Computed values

AsPTe3 in Cm; rVV10 (remark: without LO-TO splitting); highest zone-center phonon 258 cm⁻¹
Al4N3P in P3m1, at p = 3 GPa; DFT-HSE06 (remark: without LO-TO splitting); highest zone-center phonon 809 cm⁻¹
Ga2In2S3Se in R3m, ε_biax = +1% in the (0001) plane; rVV10 (remark: without LO-TO splitting); highest zone-center phonon 293 cm⁻¹
BaCo2Sn2 in I4/mmm, on the lattice of BaIr2Sn2; DFT-HSE06 (remark: doubtful: the run may have ended in a false, metastable or unconverged electronic or spin state; without LO-TO splitting); highest zone-center phonon 181 cm⁻¹
ORb6Te2 in P-3m1, with the lattice vectors of Cs6OTe2; DFT-r2SCAN (remark: without LO-TO splitting); highest zone-center phonon 234 cm⁻¹
Pt2S2Se4Ti in P3m1; rVV10 (remark: without LO-TO splitting); highest zone-center phonon 299 cm⁻¹
SrMgPt2Al in I-4m2, on the lattice of CaMgPt2Al; optPBE-vdW (remark: without LO-TO splitting); highest zone-center phonon 333 cm⁻¹
O3Sn2 in C2/m, +2% equibiaxial strain in (001), other strain components zero; HSE06+D3(BJ) (remark: without LO-TO splitting); highest zone-center phonon 690 cm⁻¹
CaSiPAs in I212121; PET-OMAD-S (machine-learned potential) (remark: without LO-TO splitting); highest zone-center phonon 494 cm⁻¹
F6NS2Sb in C2/m, at p = 1 GPa; HSE06+D3(BJ) (remark: without LO-TO splitting); highest zone-center phonon 1581 cm⁻¹
As5Ga4In2P in P3m1; DFT-PBEsol (remark: without LO-TO splitting); highest zone-center phonon 352 cm⁻¹
Mg6O8Sn in Fm-3m; DFT-r2SCAN (remark: without LO-TO splitting); highest zone-center phonon 638 cm⁻¹
HfNiP in P-6m2, ε_biax = +2.4% in the (0001) plane; DFT-HSE06 (remark: without LO-TO splitting); highest zone-center phonon 391 cm⁻¹
Ag2Al in I4/mmm; EAM (force field) (remark: doubtful: it relaxed to a cell whose proportions differ from the given one's by over 8%; without LO-TO splitting); highest zone-center phonon 232 cm⁻¹
Bi2O11Ti4 in C2/m, ε_biax = -2% in the (001) plane; DFT-r2SCAN (remark: without LO-TO splitting); highest zone-center phonon 907 cm⁻¹
NiRhY2 in P4/mmm; DFT-PBEsol (remark: without LO-TO splitting); highest zone-center phonon 204 cm⁻¹
rock-salt CdS; HISS (remark: without LO-TO splitting); highest zone-center phonon 128 cm⁻¹; vs expt.: CdS (F-43m): highest zone-centre phonon 246 cm⁻¹ (film, 4.1 nm, 100 K, in situ resonant Raman)
SrHOI in P63mc; SevenNet-0 (machine-learned potential) (remark: without LO-TO splitting); highest zone-center phonon 3627 cm⁻¹
AlCu2Rh in P4mm; DFT-PBEsol (remark: without LO-TO splitting); highest zone-center phonon 329 cm⁻¹
PdSi4TiZr2 in Pm; PET-OMat-S (machine-learned potential) (remark: without LO-TO splitting); highest zone-center phonon 397 cm⁻¹
MgSr2Te3 in P-3m1; DFT-PBEsol (remark: without LO-TO splitting); highest zone-center phonon 220 cm⁻¹
Rh3Sn in I4/mmm, ε_biax = -2% in the (100) plane; DFT-r2SCAN (remark: without LO-TO splitting); highest zone-center phonon 233 cm⁻¹
AgCsMgTe2 in I-4m2; DFT-r2SCAN (remark: without LO-TO splitting); highest zone-center phonon 248 cm⁻¹
AcK2SbSe4 in P2/m, with the lattice vectors of K2AcSbTe4; DFT-PBEsol (remark: without LO-TO splitting); highest zone-center phonon 139 cm⁻¹